CeRhSi2 (Cmcm): theory against experiment

Band gap: lab: 0 eV (a metal, no gap) | calculated: r2SCAN+rVV10 0.00 eV; DFT-r2SCAN 0.00 eV